Computed values

hexagonal BiFeMn (space group P-62m) by SCAN (remark: doubtful: it includes the strain energy of another functional's geometry) -> enthalpy of formation 0.44 eV/atom
rhombohedral ordered Ta0.5Nb0.5Co2 (space group R-3m) by r2SCAN -> calculated energy gap 0.00 eV
monoclinic ordered Sn0.5Si0.5O2 (space group P21), +1.2% uniaxial strain parallel to [100] by rigid-ion Morse (force field) (remark: doubtful: it relaxed to a cell whose proportions differ from the given one's by over 8%) -> E(ε) − E(0) 0.271 meV/atom, σ_uniaxial (tensile > 0) 0.454 GPa
monoclinic NNbTa (space group Cm), (001) in-plane biaxial strain of +4.5%, no out-of-plane cell relaxation by PBEsol -> average distance from each atom to its closest neighbor 2.201 Å, shortest Nb–neighbor distance in the first coordination shell 2.211 Å, longest Nb–neighbour distance in the first coordination sphere 2.219 Å
monoclinic MoNi8V3 (space group C2/m) by MACE-MPA-0 (machine-learned potential) (remark: without LO-TO splitting) -> highest-frequency Γ mode without LO–TO splitting 238 cm⁻¹
ScLaLuAlO6 (space group R3), on the lattice of ScLaBiAlO6 by r2SCAN (remark: doubtful) -> electron band mass 2.00 mₑ
rhombohedral BaPbS2 (space group R-3m), -3% uniaxial strain parallel to [11-20] by HSE06 -> calculated lowest direct band-gap energy E_dir 2.471 eV
trigonal AlGa4N6Sc (space group P3m1) by PET-OMAD-S (machine-learned potential) -> average volume per atom 11.7 A^3/atom
SrSiN2 (space group P-6m2) by rev-vdW-DF2 -> enthalpy of formation 0.90 eV/atom
trigonal CaGaHSi (space group P3m1), same cell size and shape as CaGaGeH by PBE+D3 -> softest optical mode frequency at q = 0 (negative if unstable) 138.0 cm⁻¹
tetragonal Al2RhRu (space group P4/mmm) by PBEsol -> elastic-constant Debye temperature TD 539.6 K
monoclinic ordered Hf0.25Ti0.75Si0.5Ge0.5 (space group Pm), -2% uniaxial strain parallel to [100] by PBE -> DOS near EF (about ±0.2 eV) 0.292 states/eV per atom, E(ε) − E(0) 4.859 meV/atom, σ_uniaxial (tensile > 0) -4.909 GPa
monoclinic GeN4Si2 (space group P21/m) by GFN1-xTB (tight binding) -> electron band mass 0.98 mₑ
cubic BaMgO6ReSr (space group F-43m) by PW91 -> magnetization M 0.10 μB/atom
tetragonal CdPbSe2 (space group P4/mmm) by LDA -> average volume per atom 24.5 A^3/atom
SnO, sheet, +3% uniaxial strain along a shortest lattice vector, other dimensions held by HSE06@PBE -> IP 6.05 eV
tetragonal Mg2O3Zn (space group I4/mmm), under +3% shear between [001] and [110] by HSE06@PBE -> calculated energy gap 4.31 eV
orthorhombic HfO8V3 (space group Immm) by PBE -> enthalpy of formation -2.58 eV/atom
Sn4S5Se3, sheet, +0.5% uniaxial strain in its plane, at right angles to a shortest lattice vector by HSEsol (remark: doubtful) -> EA 4.94 eV
monoclinic ordered SnS1.5Te0.5 (space group C2), external pressure of 1.5 GPa by PBEsol -> calculated lowest direct band-gap energy E_dir 0.863 eV
Pd3Ag3Sn2 (space group R-3m), on the lattice of Pd3Cu3Sn2 by PBE -> average distance from each atom to its closest neighbor 2.666 Å, average distance from the Ag site to its first coordination shell 2.879 Å
rhombohedral ordered Ga0.5Al0.125In0.375P (space group R3m) by LDA -> isotropic shear modulus μ (Hill approximation) 43.90 GPa, Young's modulus E in the Hill approximation 111.6 GPa, elastic stiffness constant C11 145.4 GPa, elastic stiffness constant C12 50.64 GPa, elastic stiffness constant C13 44.14 GPa
tetragonal BCu2GaTe4 (space group I-4) by PBEsol -> average volume per atom 24.0 A^3/atom
tetragonal BiFIn2 (space group P4/nmm), -0.8% (001) biaxial strain by LDA -> DOS near EF (about ±0.2 eV) 0.259 states/eV per atom, E(ε) − E(0) 0.704 meV/atom, average in-plane stress (tensile positive) -0.632 GPa
Cs2S3 (space group Cmc21) by r2SCAN -> average volume per atom 35.1 A^3/atom [experimental value: volume = 34.21 Å³/atom (diffraction)]
orthorhombic Al2GaNP2 (space group Imm2) by vdW-DF -> directional harmonic mean hole mass ⟨1/mh*⟩⁻¹ 0.319 mₑ, isotropic shear modulus μ (Hill approximation) 55.95 GPa, Young's modulus E in the Hill approximation 138.6 GPa
monoclinic Hf2N6TiZr3 (space group Cm), +1% (001) biaxial strain by PET-MAD-S 1.6 (machine-learned potential) -> E(ε) − E(0) 3.128 meV/atom, average in-plane stress (tensile positive) 4.280 GPa
B31 NiSi by LDA -> average volume per atom 11.5 A^3/atom [experimental value: volume = 12.15 Å³/atom (diffraction)]
Be2Cd3S4Te (space group I-4m2) by WC (remark: doubtful: it includes the strain energy of another functional's geometry) -> enthalpy of formation -0.62 eV/atom
open-framework Si (Si24) (space group Cmcm), -3% biaxial strain in the (100) plane by spline MEAM (force field) -> average volume per atom 20.2 A^3/atom [experimental value: unstrained Si (Fd-3m): volume = 20.02 Å³/atom (298 K, diffraction)]
tetragonal O6ReTc (space group P4/mmm) by PBEsol -> DOS near EF (about ±0.2 eV) 0.248 states/eV per atom
MnZn5O6 (space group Cm) by MACE-MPA-0 (machine-learned potential) (remark: not the ground state; without LO-TO splitting) -> highest-frequency Γ mode without LO–TO splitting 505 cm⁻¹